Q: What does HSE06@PBE give for the (10-10) wurtzite CSi surface (13.4 Å film, hydrogen-capped)?
A: The calculated band gap Eg is 3.6 eV.
In experiments on bulk CSi (2H, P63mc), the band gap is 3.2 eV.

Task: estimate the LAK result for PdTa2S4TeSe [Cm].
Answer: calculated band gap Eg 0.0 eV

Q: What does PBEsol give for the (001) B20 NiSi surface (9.0 Å film)?
A: The calculated band gap Eg is 0.0 eV.
In experiments on bulk NiSi (Pnma), the band gap is 0 eV (metallic, no gap).

Task: estimate the PBE result for the (100) t-HfO2 surface (5.4 Å film).
Answer: calculated band gap Eg 2.6 eV
As measured, HfO2 (phase not stated) has a band gap of 5.6 eV (approximate, gate dielectric).

Q: What does HSE06@PBE give for CGe [P-6m2]?
A: The calculated band gap Eg is 1.3 eV.

Q: What does HSE06 give for rock-salt BaTe [Fm-3m]?
A: The calculated band gap Eg is 2.3 eV.

Task: estimate the HSE06@PBE result for a sheet of Sb2SeTe2 [Pm] (1 layer).
Answer: calculated band gap Eg 1.1 eV
Measurements on bulk Sb2SeTe2 (alloy, R-3m) find a band gap of 0.24 eV (300 K, infrared transmission).

Q: What does revPBE give for a (11-20)-oriented surface of PbS (lead sulfide) [P63mc] (6.2 Å film)?
A: The calculated band gap Eg is 1.1 eV.
As measured, bulk PbS (phase not stated) has a band gap of 0.41 eV (direct, bulk).

Task: estimate the HSE06@PBE result for wurtzite AlN [P63mc].
Answer: calculated band gap Eg 5.6 eV
Measurements on AlN (P63mc) find a band gap of 6.2 eV (2H, 300 K).

Task: estimate the LAK result for a sheet of Ge2SSe [Pmc21] (4 layers).
Answer: calculated band gap Eg 1.3 eV
Experimentally, bulk Ge2SSe (alloy, Pnma) has a band gap of 1.38 eV (polarised absorption and photoreflectance).

Q: What does HSE06@PBE give for a (10-10) film of InN (indium nitride) (about 12 Å thick)?
A: The calculated band gap Eg is 0.7 eV.

Q: What does vdW-DF2 give for a (110) film of ScInN2 (scandium indium nitride) (about 9 Å thick ({100} on the underlying cubic axes), with Al for the outermost Sc) (remark: doubtful: the gap is so narrow that the bands may be crossed or inverted)?
A: The calculated band gap Eg is 0.1 eV.

Task: estimate the PBEsol result for a (001)-oriented surface of AgP2 (silver phosphide) [P21/c] (3.6 Å film).
Answer: calculated band gap Eg 0.0 eV

Q: What does LDA give for CdHg3SSeTe2 [Cm]?
A: The calculated band gap Eg is 0.0 eV.

Task: estimate the LAK result for intermetallic RuRh [C2/m].
Answer: calculated band gap Eg 0.0 eV

Task: estimate the HSEsol result for the (0001) 4H-Ge surface (20.0 Å film, hydrogen-capped).
Answer: calculated band gap Eg 0.6 eV